Benchmark for NaTc12Br25 (P-1)

Volume
- calculated, r²SCAN+rVV10: 28.37 Å³/atom
- experiment: 28.01 Å³/atom (100 K, diffraction)